According to MACE-MPA-0 (machine-learned potential), BAl4N2P3 (I-4m2) (remark: without LO-TO splitting) has a highest phonon wavenumber at q = 0 (without LO–TO splitting) of 527 cm⁻¹.

According to HSE, V2MoO6 (P-31m) (biaxially strained by +2.4% in the (0001) plane) has a calculated band-gap energy of 0.00 eV.

At the EAM (force field) level, Co4PdNi (Amm2) shows a lowest zone-centre optic mode frequency (negative when imaginary) of 84.69 cm⁻¹.

According to Stillinger-Weber (force field), Cd3HgS3Se (Amm2) has a B0 of 61 GPa.

According to OFR2, Au2Ni2In2BiSb (Pm) (remark: doubtful: it includes the strain energy of another functional's geometry) has a formation enthalpy of -0.14 eV/atom.

According to AM05, Ag2CrSe2F (Pmmn) (spins ferromagnetic) has a magnetic moment of 0.50 μB/atom.

At the evGW0@r2SCAN level, ordered ZnSe0.5S0.5 (Pmc21) shows a calculated band-gap energy of 3.19 eV.

At the SOGGA level, Cr7Pb (I4/mmm) (constrained to the Cr7Ga lattice) (remark: doubtful) shows a magnetic moment of 0.13 μB/atom.

At the r²SCAN level, Co3AsO8 (R-3m) (at 20 GPa) shows an atomic volume of 9.0 Å³/atom.

At the DFT-LDA level, Cs3ClBr2 (P-3m1) shows a B0 of 18 GPa.

At the GGA-PBEsol level, MoGa2 (P6222) shows an atomic volume of 17.4 Å³/atom.

According to SCAN+rVV10, fergusonite yttrium niobate has a calculated band-gap energy of 4.02 eV. Experiment gives YNbO4 (C2/c) an optical gap of 4.4 eV (luminescence excitation spectrum).

At the r²SCAN level, 4H-Ag (P63/mmc) (-1% uniaxial strain along [0001]) shows a length of lattice vector a of 2.899 Å, a D_calc of 10.38 g cm⁻³ and an average strain perpendicular to the loading direction of 0.289 %. When unstrained Ag (Fm-3m) is measured, the density is 10.5 g/cm³ (bulk). When unstrained Ag (P63/mmc) is measured, a = 2.886, c = 10 Å (diffraction).

According to GGA-PBEsol, Hf2TiPd4P4 (Pm) (constrained to the Hf2TiPd4As4 lattice) has a calculated band-gap energy of 0.00 eV.

According to rMS-RPBEl, W5Rh (P4/mmm) has a formation enthalpy of 0.14 eV/atom.

At the GW (G₀W₀@r2SCAN) level, Sr2CrTaO6 (P4/mcc) (remark: not the ground state) shows a median optical transition energy of 8.899 eV.